DFT results

## Hf₂ZrCN (R3m, no. 160)
PBEsol results
ΔE_f: -1.21 eV/atom

## CaPbSe2 (R-3m)
PBEsol results
lowest q = 0 optical phonon frequency ν_opt (minus sign if imaginary): 64.80 cm⁻¹
isotropic average of the lattice thermal conductivity tensor at room temperature: 2.064 W/m·K
lattice thermal conductivity perpendicular to the c axis at room temperature: 2.029 W/m·K
c-axis lattice thermal conductivity at room temperature: 2.134 W/m·K
Tr(κ_L)/3 at room temperature with zero isotopic mass variance: 2.082 W/m·K

## Ag₂CuIn (Imm2, no. 44)
PET-OMat-S (machine-learned potential) results
remark: doubtful
Hill shear modulus: 12.88 GPa
polycrystalline Young's modulus (Hill): 36.81 GPa
Poisson's ratio (Voigt–Reuss–Hill average): 0.429
longitudinal sound velocity v_l (polycrystalline): 3.321 km s⁻¹
speed of sound (shear waves, polycrystal): 1.171 km s⁻¹
Debye temperature (elastic): 152.9 K

## Ba₂In₂O₅ (I-42m, no. 121)
r²SCAN+D4 results
cell volume per atom: 17.3 Å^3/atom
experiment: Ba2In2O5 (Ima2): volume 16.97 Å³/atom (diffraction)

## HfIrGa₅ (P4/mmm, no. 123)
PET-OMat-S (machine-learned potential) results
c44: 50.17 GPa
Poisson's ratio (Voigt–Reuss–Hill average): 0.326
longitudinal sound velocity v_l (polycrystalline): 4.199 km s⁻¹
speed of sound (shear waves, polycrystal): 2.133 km s⁻¹
Debye temperature (elastic): 274.9 K

## ilmenite-type NaMnCl₃
r2SCAN results
lowest q = 0 optical phonon frequency ν_opt (minus sign if imaginary): 87.20 cm⁻¹

## NiSbSe (Pmn2₁, no. 31), at the lattice parameters of CuSbSe
r²SCAN+rVV10 results
near-Fermi-level density of states (DOS, window half-width ≈ 0.2 eV): 0.625 states/eV per atom

## RhNiAl₂ (Pmma, no. 51)
RPA@r²SCAN results
remark: doubtful: it includes the strain energy of another functional's geometry
ΔE_f: -0.83 eV/atom

## Hg₃PtSn₈ (Pm-3m, no. 221), at the lattice parameters of Zn₃PtSn₈
SevenNet-l3i5 (machine-learned potential) results
remark: without LO-TO splitting
highest-frequency Γ mode without LO–TO splitting: 160 cm⁻¹

## Ac₂O₃ (P-3m1, no. 164)
PBEsol results
lowest q = 0 optical phonon frequency ν_opt (minus sign if imaginary): 80.35 cm⁻¹

## CaAuMnSi₂ (I-4m2, no. 119)
MACE-MPA-0 (machine-learned potential) results
c44: 49.83 GPa
Poisson's ratio (Voigt–Reuss–Hill average): 0.257
longitudinal sound velocity v_l (polycrystalline): 4.670 km s⁻¹
speed of sound (shear waves, polycrystal): 2.671 km s⁻¹
Debye temperature (elastic): 337.6 K

## NaGeH₃ (R3m, no. 160)
PBEsol results
ΔE_f: -0.02 eV/atom

## AgCuZnSnTe₄ (I-4, no. 82)
r2SCAN results
ΔE_f: -0.26 eV/atom

## RePd8 (I4/mmm)
MACE-MPA-0 (machine-learned potential) results
lowest q = 0 optical phonon frequency ν_opt (minus sign if imaginary): 87.14 cm⁻¹

## SnO (Pmn21), +3.6% shear strain between [100] and [001]
r²SCAN+rVV10 results
nearest-neighbor distance averaged over all atoms: 2.118 Å
d_min(O–first shell): 2.118 Å
longest O–X distance (X = first-shell neighbor): 2.133 Å

## Ta2NbGa2 (P4/mbm)
PBEsol results
c33: 293.7 GPa
c44: 145.0 GPa
Poisson's ratio (Voigt–Reuss–Hill average): 0.254
longitudinal sound velocity v_l (polycrystalline): 5.349 km s⁻¹
speed of sound (shear waves, polycrystal): 3.072 km s⁻¹
Debye temperature (elastic): 400.8 K